DFT results

Formula  Symmetry  Functional  Result  measured
K2HgSnTe4  I-42m  HSE06  computed band gap 1.27 eV  -
Ta5N6  P63/mcm  PBEsol  shear modulus μ 184 GPa; Young's modulus 461 GPa  -
Ruddlesden-Popper Ba2ZrO4  I4/mmm  r2SCAN+rVV10  atomic volume 16.8 Å³/atom  volume = 17.16 Å³/atom (diffraction)
Sn5Sr3  Cmcm  r2SCAN  atomic volume 31.8 Å³/atom  volume = 30.90 Å³/atom (diffraction)
Ga2Si2O7  P21/c  HSE06  minimum vertical separation between the two lowest conduction bands near the CBM (HSE06, up to 5 eV) 1.90 eV  -
GaGeSe  R-3m  HSE06  formation energy from the elements -0.46 eV/atom  -
NiMoWP3  C2/m  r2SCAN  bulk elastic modulus 208 GPa  -
ordered Hg0.5Cd0.5Te  P-4m2  r2SCAN  formation energy from the elements -0.38 eV/atom  -